DyRu2Si2 (I4/mmm): calculated and measured properties

### Lattice constant c
| source | value | notes |
|---|---|---|
| experiment | 9.4 Å | diffraction |
| PBEsol | 9.512 Å | calculated |

### Volume
| source | value | notes |
|---|---|---|
| experiment | 16.04 Å³/atom | diffraction |
| PBEsol | 16.27 Å³/atom | calculated |
| MS-PBEl | 16.56 Å³/atom | calculated |
| PET-OMat-S (machine-learned potential) | 16.68 Å³/atom | calculated |
| r2SCAN | 16.47 Å³/atom | calculated |
| PBE | 16.71 Å³/atom | calculated |

### Lattice constant a
| source | value | notes |
|---|---|---|
| experiment | 4.131 Å | diffraction |
| PBEsol | 4.135 Å | calculated |